Crystal	Space group	System	experiment	Method	Remark	Result
C8H18N2Te4	C2/m, monoclinic	-	-	mBEEF	-	average electron effective mass 1.32 m₀
CoSi2 (cobalt disilicide)	Pnnm, orthorhombic	-	CoSi2 (CaF2 type, Fm-3m): formation enthalpy = -23.6 kcal/mol (298 K)	r²SCAN	-	E_form -0.09 eV atom⁻¹
CdMgCs4Ge2	C2/m, monoclinic	-	-	GGA-PBEsol	without LO-TO splitting	highest-frequency Γ mode without LO–TO splitting 311 cm-1
SnHgPb2TeSe3	Pm, monoclinic	at 3 GPa	-	r²SCAN	-	average volume per atom 27.4 Å³/atom
Ga2In3As3Sb2	I-4m2, tetragonal	-2.4% uniaxial strain along [100]	-	GGA-PBEsol	-	average volume per atom 28.0 Å³/atom
Rh4Zr4Sb3As	P-43m, cubic	-	-	M06-SX	-	calculated bandgap energy 1.66 eV
R-Nb2O5	C2/m	+1.5% biaxial strain in the (100) plane	unstrained Nb2O5 (amorphous): band gap = 3.4 eV	HSE06	-	calculated bandgap energy 3.94 eV
AgAu3Hg4S4	P-1	-	-	HSE06	-	distance from Hg to its farthest first-shell neighbor 2.623 Å
C2H6N4S2 (2,5-dithiobiurea)	P21/c, monoclinic	-	-	HSE06+D3	-	calculated direct band gap 2.728 eV
Sn2La5O12	C2/m, monoclinic	-	-	HSE06	-	E_form -2.83 eV atom⁻¹
InLaSr2Te4	P2/m, monoclinic	-	-	PET-OMat-S (machine-learned potential)	without LO-TO splitting	highest-frequency Γ mode without LO–TO splitting 138 cm-1
AlScLi2O4	R-3m, rhombohedral	-	-	LDA+U	-	average electron effective mass 0.55 m₀
C18H16Cl2N4O2Te2	P-1, triclinic	-	-	r2SCAN+rVV10	-	average volume per atom 11.7 Å³/atom
Zn2Pb4Se3Te3	C2/m, monoclinic	at 1.5 GPa	-	HSE06	-	calculated bandgap energy 0.63 eV
CoRhMo2	P4/mmm, tetragonal	-	-	HSE06	-	average volume per atom 13.4 Å³/atom
Kr (krypton)	Fm-3m, cubic	+3% biaxial strain in the (111) plane	-	MACE-MPA-0+D3(BJ) (machine-learned potential)	-	average volume per atom 48.1 Å³/atom
ZrHf2PbO7	P21/m, monoclinic	-	-	GGA-PBEsol	-	orientationally averaged effective hole mass (harmonic average) 2.157 m₀
Cs6O2ClBr	Cmmm, orthorhombic	-	-	GGA-PBEsol	-	elastic Debye temperature θ_D 123.4 K
Sr5Ca	P4/mmm	-	-	GGA-PBEsol	-	C33 16.04 GPa; C44 15.25 GPa; Poisson's ratio from the Hill-averaged bulk and shear moduli 0.284
MoMgBa2O6	Fm-3m, cubic	-	band gap = 2.7 eV (powder, diffuse reflectance)	DD-RSH-CAM	-	calculated bandgap energy 4.53 eV
CdAu4Hf	C2/m, monoclinic	-	-	r²SCAN	-	E_form -0.41 eV atom⁻¹
C4H12F2CuN20	P4nc, tetragonal	-	-	SevenNet-l3i5+D3(BJ) (machine-learned potential)	without LO-TO splitting	highest-frequency Γ mode without LO–TO splitting 3434 cm-1
IrZr2	I4/mcm, tetragonal	-	-	r²SCAN	-	density of states within about 0.2 eV of the Fermi energy 0.978 states/eV per atom
NiGeS3	P-31m, trigonal	-	-	HSE06	-	electron spin polarization in an energy window around E_F 99.83 %; largest local magnetic moment (spin contribution) 1.262 μ_B